First-principles data

- wolframite-type ScTaO<sub>4</sub> (P2/c), Al<sub>Sc</sub>, 1/4 substitution: MN12-SX calculated widest gap in the density of states around E<sub>F</sub> 5.870 eV, calculated HOMO-LUMO gap 5.870 eV
- SrZnOTe (P2<sub>1</sub>): GGA-PBEsol calculated widest gap in the density of states around E<sub>F</sub> 1.815 eV, calculated HOMO-LUMO gap 1.815 eV
- La<sub>2</sub>NiO<sub>4</sub> (Cmce), Sc<sub>La</sub>, doped with 25% scandium: HISS calculated widest gap in the density of states around E<sub>F</sub> 4.093 eV, calculated HOMO-LUMO gap 4.093 eV, net magnetic moment of the simulation cell (spin only) 4 Bohr magnetons, largest local spin magnetic moment μ<sub>spin</sub> 1.752 Bohr magnetons; vs measured: undoped La2NiO4 (Cmce): optical gap = 4.0 eV (for charge-transfer excitations, at an unstated temperature)
- Ag2ZnSiO4 (Pc): HSE calculated widest gap in the density of states around E<sub>F</sub> 2.244 eV, calculated HOMO-LUMO gap 2.244 eV